DFT results

Q: What does PBE give for SrCd2Sb2 (P-3m1)?
A: The volume is 31.5 Å³ per atom.
When SrCd2Sb2 (P-3m1) is measured, the volume is 30.04 Å³/atom (diffraction).

Q: What does rigid-ion Morse (force field) give for GeSiO4 (Imm2)?
A: The energy relative to the P-421m order is 0.260 meV/atom.

Q: What does PBEsol give for SnZnS2 (P4/mmm)?
A: The formation energy is -0.24 eV per atom.

Q: What does PBE give for HfCo3P2 (P6/mmm, hexagonal) (remark: doubtful)?
A: The magnetic moment is 0.19 μB per atom.

Task: estimate the HSE06@PBE result for a sheet of In2Ga2SSe3 (+1.5% biaxial strain in its plane).
Answer: computed smallest direct gap 2.384 eV

Task: estimate the r2SCAN result for CdAg (Pm-3m).
Answer: density of states within about 0.2 eV of the Fermi level 0.241 states/eV per atom and mean Fermi velocity 16.16 10⁵ m/s

Task: estimate the PBE+D3(BJ) result for BiSb3S2Te4 (Cm, monoclinic) (uniaxial strain ε = +0.8% along [100]).
Answer: energy relative to the unstrained cell 0.183 meV/atom and uniaxial stress, positive in tension 0.258 GPa

Q: What does vdW-DF-cx give for BaCaTi2O6 (Fm-3m, cubic) (+1.5% biaxial strain parallel to (111), zero out-of-plane strain) (remark: doubtful: the result may have an error that comes from the set-up or the analysis)?
A: The hole mass (harmonic mean over directions) is 1.278 m_e.

Task: estimate the r2SCAN+rVV10 result for NbSe2 (P6_3/mmc, hexagonal) (under 3 GPa pressure).
Answer: volume 20.8 Å³ per atom
In the lab, NbSe2 (P63/mmc) at ambient pressure shows a volume of 21.44 Å³/atom (diffraction).

Q: What does PBEsol give for HfSi3O8 (C222, orthorhombic)?
A: The density is 5.471 g/cm³, the mean distance to the nearest neighbour is 1.805 Å, the lattice constant a is 5.113 Å, the lattice constant b is 9.018 Å, the lattice constant c is 5.144 Å and the mean distance from the Si site to its 6 nearest neighbours is 1.814 Å.

Task: estimate the MS2 result for WTiO4 (Cmmm) (+2.25% uniaxial strain along [001]) (remark: doubtful: it includes the strain energy of another functional's geometry).
Answer: energy relative to the unstrained cell 0.397 meV/atom

Q: What does r2SCAN give for MgCdGa2Al2O8 (Imm2, orthorhombic)?
A: The longest distance from O to its first shell of neighbours is 2.098 Å.

Q: What does PBEsol give for C15 CaAl2 (Fd-3m)?
A: The density of states within about 0.2 eV of the Fermi level is 0.455 states/eV per atom, the shear modulus (Hill average) is 45.00 GPa, the Young's modulus (Hill average) is 107.7 GPa, the elastic constant C11 is 118.0 GPa, the elastic constant C12 is 29.85 GPa and the elastic constant C44 is 45.62 GPa.
In experiments on it, the Young's modulus is 85.5 GPa (nanoindentation) and the C11 is 97 GPa.

Task: estimate the optB88-vdW result for Mo2SSe3 (Pmn2_1, orthorhombic) (remark: doubtful).
Answer: electron effective mass 0.61 electron masses

Task: estimate the r2SCAN result for scheelite-type AgTcO4 (uniaxial strain ε = +2% along [001]).
Answer: computed band gap 1.69 eV

Task: estimate the PBEsol result for La2Sc2SnSi (I4mm) (+0.5% biaxial strain in the (001) plane).
Answer: computed band gap 0.00 eV

Q: What does SevenNet-l3i5 (machine-learned potential) give for SnSi3O8 (Immm) (-2% biaxial strain in the (001) plane)?
A: The volume is 8.8 Å³ per atom.

Task: estimate the EAM (force field) result for PtPdAu6 (P4/mmm, tetragonal) (under biaxial strain of -2.4% in the (001) plane).
Answer: volume 16.3 Å³ per atom

Q: What does PBE give for paraelectric LiNbO3 (under biaxial strain of +0.5% in the (11-20) plane)?
A: The strain normal to the (11-20) plane is -0.291 %.

Q: What does PET-MAD-S 1.6 (machine-learned potential) give for AgAlH4 (I41/a) (on the lattice of NaAlH4)?
A: The lowest optical phonon at the zone centre (negative if imaginary) is -98.95 cm⁻¹.

Task: estimate the HSE06 result for InGaSb2 (P3m1, trigonal) (strained +1.5% in shear between [11-20] and [1-100]) (remark: doubtful: it includes the strain energy of another functional's geometry).
Answer: energy relative to the unstrained cell 0.578 meV/atom

Q: What does LDA give for MgSnGe2O4 (I4mm, tetragonal) (under 0.5 GPa pressure)?
A: The volume is 14.6 Å³ per atom.

Task: estimate the PET-OMat-S (machine-learned potential) result for Sn3Si5Ge8 (Cm) (Cm order with 50% unlike pairs).
Answer: formation energy 0.06 eV per atom

Task: estimate the PBE result for Ti2CdPb (Pmmm, orthorhombic) (under biaxial strain of +1.5% in the (001) plane).
Answer: volume 20.3 Å³ per atom

Q: What does LDA give for InAlN2 (P3m1, trigonal) (under biaxial strain of +0.75% in the (0001) plane)?
A: The lowest optical phonon at the zone centre (negative if imaginary) is 147.3 cm⁻¹.

Task: estimate the PBEsol result for LiCrPO4 (I-4, tetragonal).
Answer: density 3.103 g/cm³, mean distance to the nearest neighbour 1.684 Å, lattice constant a 5.120 Å, lattice constant c 6.283 Å and mean distance from the Cr site to its 4 nearest neighbours 2.020 Å

Task: estimate the PBEsol result for MgZnGa4O8 (F-43m, cubic).
Answer: formation energy -2.04 eV per atom

Task: estimate the HSE06@PBE result for cubic CsPbBr3 (Pm-3m, cubic).
Answer: computed band gap 2.12 eV

Task: estimate the MACE-MPA-0 (machine-learned potential) result for ZrW5N6 (C2/m, monoclinic).
Answer: shear modulus (Hill average) 89.80 GPa, Young's modulus (Hill average) 247.5 GPa, Poisson's ratio (Hill average) 0.378, longitudinal speed of sound in a polycrystal 5.761 km/s, transverse speed of sound in a polycrystal 2.553 km/s and elastic Debye temperature 385.8 K

Task: estimate the LDA result for h-ScN (P63/mmc).
Answer: bulk modulus 182 GPa
In experiments on ScN (Fm-3m), the bulk modulus is 221 GPa (powder, synchrotron XRD in a diamond anvil cell to 53.9 GPa).

Q: What does PBE give for a 2D form of GaSbSeTe2 (remark: doubtful)?
A: The work function is 5.22 eV.

Q: What does BLYP give for InGa3P2As2 (Pmm2, orthorhombic) (under biaxial strain of +0.5% in the (001) plane)?
A: The computed smallest direct gap is 0.641 eV.